{"formula": "L10 CoPt", "xc": "MACE-MPA-0 (machine-learned potential)", "atomic volume [Å^3/atom]": 13.5, "observed": "volume 13.34 Å³/atom (diffraction)"}
{"formula": "diyttrium carbide electride", "case": "-0.8% biaxial strain in the (0001) plane", "xc": "BEEF-vdW", "electronic DOS in a window of about ±0.2 eV centered on the Fermi energy [states/eV per atom]": 0.885, "Fermi velocity averaged over the Fermi surface [10⁵ m/s]": 2.191, "energy relative to the unstrained structure [meV atom⁻¹]": 1.730, "average in-plane normal stress (+ tensile, − compressive) [GPa]": -1.500}
{"formula": "GaAl2As3", "sg": "C222", "xc": "DFT-LDA", "wavenumber of the lowest-lying optical phonon at the Brillouin zone centre (negative if imaginary) [cm⁻¹]": 77.80}
{"formula": "ZrIrCoAl", "sg": "F-43m", "xc": "MN12-SX", "electronic DOS in a window of about ±0.2 eV centered on the Fermi energy [states/eV per atom]": 0.193, "near-E_F spin polarization [%]": 100, "largest single-site spin moment (m_max) [μ_B]": 1.629}
{"formula": "PtPd2Al", "sg": "Fmmm", "xc": "PET-MAD-S 1.6 (machine-learned potential)", "bulk modulus B [GPa]": 173}
{"formula": "LaInSe2", "sg": "Amm2", "xc": "PET-OMAD-S (machine-learned potential)", "atomic volume [Å^3/atom]": 25.8}
{"formula": "CaZrN2", "sg": "R-3m", "case": "at 12 GPa", "xc": "DFT (r2SCAN)", "volume change [%]": -5.859}
{"formula": "Ba2CdF6", "sg": "Immm", "xc": "WC", "effective mass of electrons [m₀]": 0.61}
{"formula": "Nb6RhPt", "sg": "Pm-3", "xc": "PET-OMAD-S (machine-learned potential)", "polycrystalline shear wave velocity [km/s]": 2.658, "elastic Debye temperature θ_D [K]": 346.3}
{"formula": "In5P2As3", "sg": "I-4m2", "xc": "PET-OMat-S (machine-learned potential)", "arithmetic mean of the Voigt and Reuss shear moduli [GPa]": 27.76, "E_VRH [GPa]": 70.65, "second-order elastic constant C11 [GPa]": 95.03, "second-order elastic constant C12 [GPa]": 20.87, "second-order elastic constant C13 [GPa]": 39.71, "second-order elastic constant C33 [GPa]": 75.84}
{"formula": "Cu2ZnSnS3Se", "sg": "P1", "case": "+2% uniaxial strain along [010], other dimensions held", "xc": "DFT (PBEsol)", "remark": "doubtful: the gap is so narrow that the bands may be crossed or inverted", "calculated E_gap [eV]": 0.03}
{"formula": "LaPdP", "sg": "I41md", "xc": "PBEsol+SOC", "electronic DOS in a window of about ±0.2 eV centered on the Fermi energy [states/eV per atom]": 0.459}